Formula & Space group & Theory & Remark & Result & experiment \\
\hline
hexagonal Sn₄Au₃Li & P6₃mc & DFT (r2SCAN) & - & cell volume per atom 23 Å^3/atom & volume = 22.36 Å³/atom (diffraction) \\
triclinic Si₃N₂H₆Br₆ & P1 & r2SCAN+D4 & - & cell volume per atom 22 Å^3/atom & - \\
cubic SnRh₂Np & Fm-3m & DFT (r2SCAN) & - & E_form -0.6 eV per atom & - \\
cubic InMn₄Y & F-43m & DFT (r2SCAN) & - & largest site-resolved magnetic moment 3.66 μ_B; magnetization 0.00 T; magnitude of the spin polarisation of the Fermi-level density of states 0.0 %; energy by which FM order is favored over the best competing order -153.9 meV per magnetic atom & - \\
tetragonal ScTlCs₂F₆ & I4/m & hybrid DFT (HSE06) & - & calculated bandgap energy 6.4 eV & - \\
monoclinic WS₂ & C2/m & DFT (PBE) & - & volumetric mass density 6.22 g/cm^3; E_compound − E_competing phases 178 meV/atom; cohesive energy per atom 5.49 eV per atom; electronic DOS g(EF) 0.26 per eV per atom & WS2 (P63/mmc): cohesive energy = 5.71 eV per atom (heats of formation); WS2 (hexagonal, P63/mmc): density = 7.5 g/cm³ (298 K) \\
tetragonal ThB₄H₁₆ & I-42m & r2SCAN+rVV10 & - & volumetric mass density 3.20 g/cm^3; E_compound − E_competing phases -82 meV/atom; cohesive energy per atom 3.53 eV per atom & ThB4H16 (P41212): density = 2.59 g/cm³ \\
rhombohedral Ir₃CoPr₄O₁₄ & R-3m & r2SCAN+U & 4f moments left out & magnetization M 0.1 μB/atom & - \\
rhombohedral NiBa₂TeO₆ & R-3m & r2SCAN+U & - & cell volume per atom 14 Å^3/atom & volume = 13.87 Å³/atom (diffraction) \\
Ba2Mn3As4 & Cmmm & DFT (r2SCAN) & - & E_form -1.0 eV per atom & - \\
cubic TaB & Fm-3m & r2SCAN+rVV10 & - & E_form -0.7 eV per atom & - \\
cubic Sn₂Th₃Te₂ & I2₁3 & DFT (PBE) & - & magnetization M 0.0 μB/atom & - \\
Cd2V2O7 & C2/m & DFT (r2SCAN) & - & magnetization M 0.0 μB/atom & - \\
CoBC4N4 & P42/mmc & DFT (r2SCAN) & - & magnetization M 0.0 μB/atom & - \\
cubic RhSrSi & P2₁3 & DFT (r2SCAN) & - & cell volume per atom 23 Å^3/atom & - \\
cubic NaClO₄ & P-43m & hybrid DFT (HSE06) & - & E_form -0.5 eV per atom & NaClO4 (Cmcm): formation enthalpy = -383.3 kJ/mol (298.15 K, evaluated thermochemical table) \\